Calculated properties

PBE+D3(BJ) run on boehmite (HAlO₂) [Cmc2₁, no. 36], +1.6% biaxial strain in the (010) plane, other dimensions held (remark: doubtful) finished: hole mass (harmonic mean over directions) = 1.121 m_e
DFT (LDA) run on trigonal WMoSSe₃ [P3m1, no. 156], +4.5% shear strain between [1-100] and [11-20] finished: hole mass (harmonic mean over directions) = 0.921 m_e
AM05 run on rhombohedral Al₅P₄As [R3m, no. 160] finished: hole mass (harmonic mean over directions) = 0.354 m_e
rev-vdW-DF2 run on tetragonal YOCl, +3% biaxial strain in the (001) plane finished: hole mass (harmonic mean over directions) = 1.031 m_e
DFT (PBEsol) run on monoclinic GaAl₂PAs₂ [Cm, no. 8], -0.75% biaxial strain in the (001) plane finished: hole mass (harmonic mean over directions) = 0.226 m_e, energy relative to the unstrained cell = 1.132 meV/atom, mean in-plane stress, positive in tension = -1.032 GPa
DFT (PBE) run on trigonal rubidium thallium tin fluoride RbTlSnF₆ [P3m1, no. 156] (remark: doubtful) finished: hole mass (harmonic mean over directions) = 2.008 m_e
DFT (PBE) run on cubic perovskite YAlO3 [Pm-3m] finished: hole mass (harmonic mean over directions) = 0.744 m_e
PBE+D3(BJ) run on monoclinic Ge₂SiN₄ [Cc, no. 9] (remark: doubtful) finished: hole mass (harmonic mean over directions) = 1.311 m_e
DFT (r2SCAN) run on rhombohedral scandium bismuth gallium oxide ScBi₂GaO₆ [R-3, no. 148], -2% biaxial strain in the (0001) plane (remark: doubtful) finished: hole mass (harmonic mean over directions) = 1.638 m_e
GFN1-xTB (tight binding) run on WMoS3Se [Cm], +0.75% biaxial strain in the (100) plane (remark: doubtful: it relaxed to a cell whose proportions differ from the given one's by over 8%) finished: hole mass (harmonic mean over directions) = 0.797 m_e, energy relative to the unstrained cell = 1.251 meV/atom, mean in-plane stress, positive in tension = 1.496 GPa
DFT (PBEsol) run on trigonal GaAl₅P₃As₃ [P3m1, no. 156] finished: hole mass (harmonic mean over directions) = 0.278 m_e, shear modulus (Hill average) = 41.74 GPa, Young's modulus (Hill average) = 106.4 GPa, elastic constant C11 = 140.7 GPa, elastic constant C12 = 54.68 GPa
DFT (r2SCAN) run on gallium nitride GaN, two-dimensional crystal finished: hole mass (harmonic mean over directions) = 1.232 m_e
DFT (PBE) run on trigonal magnesium zinc oxide MgZn₂O₃ [P3m1, no. 156], -4.5% biaxial strain in the (10-10) plane, other dimensions held finished: hole mass (harmonic mean over directions) = 0.831 m_e, energy relative to the unstrained cell = 47.31 meV/atom, mean in-plane stress, positive in tension = -14.49 GPa
optB88-vdW run on cubic CaTi₂GeO₆ [Fm-3m, no. 225] (remark: doubtful) finished: hole mass (harmonic mean over directions) = 1.288 m_e
DFT (PBEsol) run on orthorhombic Li₃TaSe₂Te₂ [Cmm2, no. 35] finished: hole mass (harmonic mean over directions) = 1.097 m_e, shear modulus (Hill average) = 4.54 GPa, Young's modulus (Hill average) = 11.70 GPa, Poisson's ratio (Hill average) = 0.289, longitudinal speed of sound in a polycrystal = 1.960 km/s
DFT (PBEsol) run on trigonal cadmium zinc selenide Cd₃ZnSe₄ [P3m1, no. 156], +3% uniaxial strain along [11-20] finished: hole mass (harmonic mean over directions) = 0.168 m_e, energy relative to the unstrained cell = 3.217 meV/atom, uniaxial stress, positive in tension = 1.328 GPa
DFT (PBE) run on Ga3AlN4 [R-3m], -0.75% biaxial strain in the (0001) plane finished: hole mass (harmonic mean over directions) = 0.724 m_e, energy relative to the unstrained cell = 2.259 meV/atom, mean in-plane stress, positive in tension = -4.461 GPa
PW91+U run on rhombohedral strontium zinc tin oxide SrZnSn₂O₆ [R3, no. 146], on the lattice of ZnCdSn2O6 finished: hole mass (harmonic mean over directions) = 2.892 m_e
MS2 run on Cd2PbSe3 [I-4m2] (remark: doubtful) finished: hole mass (harmonic mean over directions) = 0.432 m_e
vdW-DF-cx run on monoclinic WSSe [Cm, no. 8], +3% uniaxial strain along [010] finished: hole mass (harmonic mean over directions) = 0.697 m_e, energy relative to the unstrained cell = 10.55 meV/atom, uniaxial stress, positive in tension = 5.641 GPa
DFT (PBE) run on monoclinic BaNCTeCl [P2₁/m, no. 11] (remark: doubtful) finished: hole mass (harmonic mean over directions) = 1.708 m_e
PBE+D3(BJ) run on γ-GaSe [R3m], -2% biaxial strain in the (0001) plane finished: hole mass (harmonic mean over directions) = 0.265 m_e, energy relative to the unstrained cell = 7.411 meV/atom, mean in-plane stress, positive in tension = -2.394 GPa; vs experiment: GaSe (phase not stated): hole mass 0.5 m_e (density-of-states, approximate value, p-type, Hall constant)
DFT (PBE) run on tetragonal SnSi₅Ge₆ [P-4m2, no. 115], +2.25% shear strain between [110] and [001] (remark: doubtful: the gap is so narrow that the bands may be inverted) finished: hole mass (harmonic mean over directions) = 0.104 m_e
DFT (PBEsol) run on orthorhombic GeS, +1% biaxial strain in the (100) plane finished: hole mass (harmonic mean over directions) = 0.499 m_e; vs experiment: unstrained GeS (orthorhombic layered, Pnma): hole mass 1.59 m_e (along b, 77 K, ARPES)
PBE+SOC run on MoO3, sheet, -0.75% biaxial strain in its plane finished: hole mass (harmonic mean over directions) = 1.173 m_e
DFT (PBE) run on monoclinic tantalum vanadium oxide TaVO₅ [P2₁/m, no. 11], +1.12% shear strain between [010] and [001] finished: hole mass (harmonic mean over directions) = 2.636 m_e, energy relative to the unstrained cell = 0.063 meV/atom, shear stress = 0.217 GPa
rev-vdW-DF2 run on LiInHf2O6 [Pmm2], at 6 GPa (remark: doubtful) finished: hole mass (harmonic mean over directions) = 2.496 m_e
AM05 run on monoclinic yttrium scandium gallium nitride YSc₄GaN₆ [Cm, no. 8], on the lattice of YSc4InN6 finished: hole mass (harmonic mean over directions) = 0.403 m_e
rev-vdW-DF2 run on orthorhombic Sr₂Pb₂O₃S [Fmm2, no. 42] finished: hole mass (harmonic mean over directions) = 0.312 m_e
r2SCAN+rVV10 run on Pb3HfZr2S9 [P3m1] finished: hole mass (harmonic mean over directions) = 0.773 m_e
DFT (PBE) run on W₂Se₃S, two-dimensional crystal, +4.8% biaxial strain in its plane finished: hole mass (harmonic mean over directions) = 1.401 m_e, energy relative to the unstrained cell = 60.46 meV/atom, mean in-plane stress, positive in tension = 5.961 N/m
DFT (LDA) run on tetragonal lead zirconium hafnium oxide Pb₃ZrHf₂O₉ [P4/mmm, no. 123] (remark: doubtful) finished: hole mass (harmonic mean over directions) = 0.442 m_e